formula	space group	case	lab value	method	remark	result
Ti2TcRu	Fm-3m	-	-	DFT (r2SCAN)	-	G-modulus 99 GPa; E 258 GPa
CdNi2F9	P1	-	-	r²SCAN+U	-	computed smallest direct gap 0.73 eV
Al3CrO6	R-3c	substrate: sapphire(0001)	-	r²SCAN+U	-	ε_misfit (best simple match on α-Al₂O₃(0001)) 1.3 %; misfit strain for the best symmetry-preserving match to sapphire(0001) 1.3 %; film strain on (0001) sapphire in the best-matching simple epitaxial relationship with symmetry preserved 1.3 %; smallest supercell area matching sapphire(0001) to within 2% 78 Å²
LiVTc2O6	Pnnm	-	-	r²SCAN+U	-	density 5.77 g/cc; E_compound − E_competing phases 59 meV atom⁻¹
Mn2OCl2	Fdd2	-	-	DFT (r2SCAN)	-	average altermagnetic (AM) splitting of opposite-spin bands 0.080 eV; E(lowest non-altermagnetic order) − E(lowest altermagnetic order) 6.5 meV per magnetic atom
SmCrSe3	Pnma	-	-	DFT (r2SCAN)	-	cell volume per atom 22 A^3/atom
NaFeGaF6	P42nm	-	-	DFT (r2SCAN)	-	ΔHf -2.8 eV atom⁻¹
Li5Pd6In5	Pmmm	NM calculation	-	r²SCAN+rVV10	-	density 7.96 g/cc; cohesive energy 3.52 eV atom⁻¹; D(EF) 0.352 per eV per atom
nickel(III) fluoride (NiF3)	C2/c	-	-	r²SCAN+U fit to orders, mean field	-	MFA Curie temperature from a fit to different magnetic orderings 278 K
calcium carbonate (CaCO3)	P321	-	CaCO3 (R-3c): volume = 12.27 Å³/atom (diffraction)	DFT (r2SCAN)	-	cell volume per atom 12 A^3/atom
Ca4CuBN4	P4/mmm	-	-	DFT-PBE	-	cell volume per atom 15 A^3/atom
ZnMn2(BO3)2	P21212	-	-	r²SCAN+U	-	ΔHf -2.3 eV atom⁻¹
Li4PdSe2S	C2/m	-	-	optB86b-vdW	-	cell volume per atom 17 A^3/atom
Sm2Rh2In	P4/mbm	element: H	-	DFT (r2SCAN)	4f levels left out	computed band gap after filling with hydrogen 0.00 eV
Mg4Hg2CdF12	P-31m	-	-	DFT (r2SCAN)	-	density 4.87 g/cc; E_compound − E_competing phases 42 meV atom⁻¹; cohesive energy 4.08 eV atom⁻¹
CdThV2O8	I-4m2	-	-	r²SCAN+rVV10	-	density 5.74 g/cc; E_compound − E_competing phases -19 meV atom⁻¹; cohesive energy 6.20 eV atom⁻¹
BaSiS3	P212121	-	-	r²SCAN+rVV10	-	ΔHf -1.6 eV atom⁻¹
CsZnPO4	Pna21	-	-	DD-r²SCANH with spin-orbit coupling	-	offset of the lowest direct gap above the band gap computed with DD-r²SCANH 0.00 eV
NaSrAs	P-62m	-	-	hybrid DFT (HSE06)	-	computed energy gap 1.6 eV
SrMn2P2	P-3m1	-	-	r²SCAN+rVV10	-	ΔHf -1.0 eV atom⁻¹
Co8O9	Cm	-	-	r²SCAN+U	-	ΔHf -1.1 eV atom⁻¹
scandium oxide fluoride (ScOF)	P213	-	-	DFT (r2SCAN)	-	density 3.86 g/cc; cohesive energy 6.54 eV atom⁻¹
LiMnGe	P63/mmc	-	-	DFT (r2SCAN)	-	cell volume per atom 15 A^3/atom
CaZnGe	Pnma	-	-	hybrid DFT (HSE06)	-	ΔHf -0.5 eV atom⁻¹